Crystal & Symmetry & System & Method & Remark & Result & experiment \\
\hline
Sn₂PdGd & P4/nmm & - & PBEsol+DMFT & - & max. long-lived d moment (PM state) 0.020 Bohr magnetons; maximum instantaneous local moment of a d shell 0.719 Bohr magnetons; quasiparticle mass renormalization 1.006 & - \\
Ni₂Pd₂TiZr₂As₄ & Pm & +1.5% biaxial strain in the (001) plane & DFT-PBEsol & - & atomic volume 16.5 Å³/atom & - \\
MgAgSr₂ & P2₁/m & - & PET-OMat-S (machine-learned potential) & without LO-TO splitting & highest-frequency Γ mode without LO–TO splitting 177 cm^-1 & - \\
Hg₂Cd₃Se₅ & Imm2 & - & DFT (r2SCAN) & - & K0 51 GPa & - \\
ZnMg₂O₃ & I4/mmm & - & DFT-PBEsol & - & average electron effective mass 0.29 m_0 & - \\
Mg3NbAu4 & P4/mmm & - & PET-MAD-S 1.6 (machine-learned potential) & - & VRH shear modulus G 31.64 GPa; VRH Young's modulus 85.31 GPa; C11 117.6 GPa; C12 68.57 GPa; C13 91.32 GPa; C33 113.5 GPa & - \\
hexagonal CrSi₂ & - & +1% uniaxial strain along [0001] & SevenNet-l3i5 (machine-learned potential) & without LO-TO splitting & highest-frequency Γ mode without LO–TO splitting 386 cm^-1 & unstrained CrSi2 (P6422): highest zone-centre phonon = 456 cm⁻¹ (single crystal, 295 K, circularly polarised Raman) \\
SnSb₃ & R3̄m & +2% uniaxial strain along [11-20] & hybrid DFT (HSE06) & - & density of states within about 0.2 eV of the Fermi energy 0.260 states/eV per atom & - \\
Ru4Si3Ge & R3 & -2.4% uniaxial strain along [1-100] & DFT-PBEsol & - & energy relative to the unstrained structure 7.108 meV atom⁻¹; uniaxial stress (+ tensile, − compressive) -7.233 GPa & - \\
Ca₄TeSF₄ & Cmmm & -1.2% uniaxial strain along [010] & hybrid DFT (HSE06) & - & strong-absorption onset (α = 10 μm⁻¹) 4.056 eV; reflectance at 589 nm 12.67 %; refractive index n (λ = 589 nm) 2.105; optical constant k at λ = 589 nm 0.000; refractive index n (λ = 193 nm) 2.366; optical constant k at λ = 193 nm 1.667 & - \\
GaCuMn₂ & P4/mmm & - & PET-OMat-S (machine-learned potential) & - & lowest zone-centre optic mode frequency (negative when imaginary) 148.5 cm^-1 & - \\
Co₂AlTi & P4/mmm & - & AM05 & - & density of states within about 0.2 eV of the Fermi energy 0.805 states/eV per atom; Fermi-surface average of vF 2.535 10⁵ m/s; electron spin polarization in an energy window around EF 3.25 %; largest local magnetic moment (spin contribution) 0.224 Bohr magnetons & Co2AlTi (Fm-3m): ordered moment = 0.35 μB (for Co) \\